Simulation summary

Calculations on Cs3RbAg2Bi2 (Pm) with PET-OMat-S+D3(BJ) (machine-learned potential) yield a bulk modulus K of 13 GPa.
With DFT (PBEsol), we obtain for Mg2CdZn2S5 (I-4m2) a Debye temperature Θ_D from the average sound velocity of 306.0 K.
Calculations on Cd2 Ge1 P4 Sn1 (I4̄) with DFT (PBEsol) (remark: doubtful) yield an average high-frequency dielectric constant of 13.00 and a directionally averaged long-wavelength refractive index of 3.606.
Calculations on magnesium carbodiimide (R3̄m) (+2% (0001) biaxial strain, out-of-plane dimension fixed) with hybrid DFT (HSE06) yield a calculated band gap of 5.17 eV.
Calculations on ZrWNb2 (Fm-3m) with DFT (r2SCAN) (remark: doubtful: two programs disagree under PBEsol) yield an electron-phonon interaction constant lambda of 1.517.
Calculations on Ba1 Br8 Pb2 Sr1 (P1̄) with r2SCAN+rVV10 yield a ΔH_f of -1.91 eV atom⁻¹.
With EAM (force field), we obtain for Ti3Cu2Al3 (P3m1) a lowest optical-branch frequency at the BZ center (negative for an imaginary mode) of 49.79 cm⁻¹.
Calculations on La1 Lu1 S3 (Cmcm) with DFT (PBEsol) yield a m_e* of 0.52 m0.
Calculations on Au2 Ti1 Zn1 (P4/mmm) (fixed ScAu₂Zn cell) with hybrid DFT (HSE06) yield a net magnetization of 0.32 μB per atom.
Calculations on In1 Ni1 Sb1 (F4̄3m) with DFT (r2SCAN) yield a ΔH_f of -0.18 eV atom⁻¹.
Calculations on ordered PdIn₀.₅Al₀.₅ (P6₃/mmc) with DFT (PBEsol) yield a lowest optical-branch frequency at the BZ center (negative for an imaginary mode) of 69.93 cm⁻¹, a phonon-limited basal-plane resistivity at 300 K of 6.180 μΩ·cm, a phonon resistivity ρ_ph parallel to c at T = 300 K of 10.87 μΩ·cm, an electron-phonon interaction constant lambda of 0.261 and a mean free path of electrons at 300 K of 15.79 nm.
Calculations on Ni1 Si1 Y1 (P4/nmm) with PET-OMat-S (machine-learned potential) (remark: without LO-TO splitting) yield a highest-frequency Γ mode without LO–TO splitting of 322 cm⁻¹.
With PET-MAD-S 1.6 (machine-learned potential), we obtain for Nb2Al (Fmmm) a V/N of 17.3 Å³/atom.
In the lab, unstrained BaWO4 (scheelite, I41/a) shows a highest zone-centre phonon of 926 cm⁻¹ (single crystal, 300 K, Raman scattering). With PET-OMat-S (machine-learned potential), we obtain for scheelite-type barium tungsten oxide (under +3.6% shear between [110] and [001]) (remark: without LO-TO splitting) a highest-frequency Γ mode without LO–TO splitting of 869 cm⁻¹.
Calculations on Al1 Ca1 Zn3 (I4mm) (pressurized to 2 GPa) with DFT (r2SCAN) yield a calculated band gap of 0.00 eV.
With DFT (r2SCAN), we obtain for ordered Sc₀.₅Al₀.₅N (R3m) (+1% (0001) biaxial strain) a V/N of 12.6 Å³/atom.
With WC, we obtain for Pb2SnSiAs4 (I-4) (on the lattice of Cd2SnSiAs4) a mean density of states in a window of roughly ±0.2 eV centred on E_F of 0.320 states/eV per atom.
With MS1, we obtain for Ag1 As4 Ba2 Li3 Sr2 (Imm2) a hole effective mass m_h* harmonically averaged over directions of 0.496 m0.
With DFT (r2SCAN), we obtain for C4 Ca1 Se4 (I4₁/amd) a calculated E_g^dir of 1.318 eV.
Calculations on lithium zinc phosphide (P6₃mc) with HLE16 yield an average high-frequency dielectric constant of 8.537, a directionally averaged long-wavelength refractive index of 2.922 and a birefringence Δn (n_e − n_o) of 0.075.
With MACE-MPA-0 (machine-learned potential), we obtain for Cs4RbCuO2S (P4/mmm) (remark: without LO-TO splitting) a highest-frequency Γ mode without LO–TO splitting of 607 cm⁻¹.
Calculations on alpha-tungstic oxide (P4/nmm) (under +1.5% shear between [001] and [110]) with vdW-DF3-opt1 yield a lowest optical-branch frequency at the BZ center (negative for an imaginary mode) of -157.3 cm⁻¹.
Calculations on Ba3 Bi2 (P3̄m1) with DD-RSH-CAM yield a calculated E_g^dir of 0.824 eV.
Calculations on K1 Rh1 Se2 (P3̄m1) with DFT (PBEsol) yield a hole effective mass m_h* harmonically averaged over directions of 1.293 m0, a modulus of rigidity (Hill average) of 30.87 GPa, a VRH Young's modulus of 78.79 GPa, a single-crystal elastic constant C11 of 115.0 GPa and a single-crystal elastic constant C12 of 42.93 GPa.